Simulation summary

Task: estimate the r2SCAN+rVV10 result for C6H5Br3Se (space group C2/c).
Answer: volume 16 Å³/atom
As measured, it has a volume of 15.66 Å³/atom (203 K, diffraction).